Calculated properties

Measurements on unstrained BeSe (zincblende, F-43m) find a smallest direct gap of 5.5 eV (direct gap at zone centre).
Task: estimate the PBEsol result for the beryllium selenide BeSe (F-43m, #216) (on the lattice of BeS).
Answer: calculated lowest direct bandgap 4.865 eV

Experimentally, MgF2 (P42/mnm) has a band gap of 12.2 eV.
Q: What does r2SCAN+rVV10 give for tetragonal MgF$_2$?
A: The calculated lowest direct bandgap is 7.911 eV.

Q: What does GW (G₀W₀@PBEsol) give for GeSiO$_4$ (C2, #5) (at 12 GPa)?
A: The calculated lowest direct bandgap is 7.099 eV.

Q: What does HSE06@PBE give for Rb$_2$N$_2$O$_3$Se$_2$S (Pm, #6)?
A: The calculated lowest direct bandgap is 2.124 eV.

Q: What does HSE06@PBE give for In2GaAlO6 (P-6m2) (+0.5% biaxial strain in the (0001) plane)?
A: The calculated lowest direct bandgap is 3.724 eV.

Task: estimate the LDA result for Si$_3$Ge$_5$ (Pmm2, #25).
Answer: calculated lowest direct bandgap 0.536 eV

In the lab, AlP (F-43m) shows a smallest direct gap of 3.62 eV (zincblende, 300 K, excitonic gap, photoluminescence).
Q: What does HSE06@PBE give for cubic AlP?
A: The calculated lowest direct bandgap is 3.960 eV.

Experiment gives WMoS2Se2 (alloy, P63/mmc) an optical gap of 1.74 eV (nanostructure, UV-Vis absorbance).
Task: estimate the LDA result for WMoS$_2$Se$_2$ (P-6m2, #187) (+1% uniaxial strain along [1-100], other dimensions held).
Answer: calculated lowest direct bandgap 0.581 eV